How well do first-principles methods describe NaSbF4 (P21/c)?

Volume. Calculations give 14.66 Å³/atom with r2SCAN+rVV10. In the lab it is 15.83 Å³/atom (diffraction) and 15.89 Å³/atom (diffraction).

Density. Calculations give 4.17 g/cm³ with r2SCAN+rVV10. In the lab it is 3.83 g/cm³ and 3.85 g/cm³ (calculated from measured unit cell, X-ray cell).